First-principles data

crystal, symmetry, case, method, remark, result, expt.
LaPdSi, #109, -, rev-vdW-DF2, -, mean atomic volume 22.2 Å³ per atom, -
Sc3AlN4, Pm-3m, -1.5% uniaxial strain along [001], DFT-HSE06, -, density ρ 4.250 g/cm^3; average nearest-neighbor distance ⟨d_NN⟩ 2.172 Å; minimum first-shell distance around Al 2.172 Å; longest center-to-vertex distance in the Al coordination polyhedron 2.213 Å; mean transverse strain ε_trans 0.362 %, -
Pb2MgSnSe4, #10, "+2.25% uniaxial strain along [010], other dimensions held", CHGNet 0.3.0 (machine-learned potential), without LO-TO splitting, highest phonon wavenumber at q = 0 (without LO–TO splitting) 151 cm⁻¹, -
LiCu3TiTe4, #215, -, DFT-HSE06, -, mean atomic volume 25.5 Å³ per atom, -
NaLiCu2Br4, #23, -, DFT-r2SCAN, doubtful: it relaxed to a cell whose proportions differ from the given one's by over 8%, harmonic mean of the directional hole effective masses 1.305 m₀, -
Li2HgSnSSe3, #8, -, DFT-PBEsol, -, lowest zone-center optical phonon frequency (negative if imaginary) 38.90 cm⁻¹, -
NbIrSi, #216, -, r²SCAN+SOC, -, ΔE_f -0.82 eV atom⁻¹, -
Mg2Zn2SeS3, C2, -, DFT-r2SCAN, -, one-third of the trace of the high-frequency dielectric tensor 4.681; static refractive index n(0) averaged over directions 2.164, -
Rb2NaLiS2, #115, -, r²SCAN-L, -, harmonic mean of the directional hole effective masses 1.361 m₀, -
2H-WS2, P63/mmc, +2.25% shear strain between [0001] and [1-100], optB88-vdW, without LO-TO splitting, highest phonon wavenumber at q = 0 (without LO–TO splitting) 431 cm⁻¹, "WS2 (P63/mmc): highest zone-centre phonon = 438 cm⁻¹ (at 300 K, by infrared reflectance, on a pressed pellet)"
GeF4, #217, at 1 GPa, HSE06+D3, doubtful: two programs disagree under rVV10, change in cell volume -8.818 %, -
ZnLaPt, #129, -, DFT-r2SCAN, -, calculated energy gap 0.00 eV, -
ZnAl2SnO6, #164, +0.8% biaxial strain in the (0001) plane, r²SCAN+D3(BJ), -, E_strained − E_unstrained 1.553 meV/atom; mean in-plane stress σ_∥ (positive = tensile) 2.820 GPa, -
PtAg5, #65, -, PET-OMat-S (machine-learned potential), -, ΔE_f -0.01 eV atom⁻¹, -
CaF2-type NiSi2, -, +2.25% biaxial strain in the (110) plane, rVV10, without LO-TO splitting, highest phonon wavenumber at q = 0 (without LO–TO splitting) 306 cm⁻¹, -
ordered ZnS0.5Se0.5, #160, "+2% biaxial strain in the (0001) plane, other dimensions held", DD-RSH-CAM, -, calculated lowest direct bandgap 2.936 eV, -